With CHGNet 0.3.0 (machine-learned potential), we obtain for OsSbSe (P21/c) a volume of 20 Å³/atom.
With MACE-MPA-0 (machine-learned potential), we obtain for rhombohedral BaTiO<sub>3</sub> (R3m) (-1% biaxial strain parallel to (0001)) a volume of 13 Å³/atom. Measurements on unstrained BaTiO3 (R3m) find a volume of 12.84 Å³/atom (diffraction).
Calculations on CdI2-type MgI<sub>2</sub> ([1-100]–[11-20] shear strain: +2.25%) with PBE+D3(BJ) yield an energy relative to the unstrained cell of 0.944 meV/atom and a shear stress of 0.402 GPa.
With DFT (PBEsol), we obtain for ordered In<sub>0.25</sub>Ga<sub>0.5</sub>Al<sub>0.25</sub>Sb (R3m) (-3% biaxial strain parallel to (0001)) a volume of 29 Å³/atom.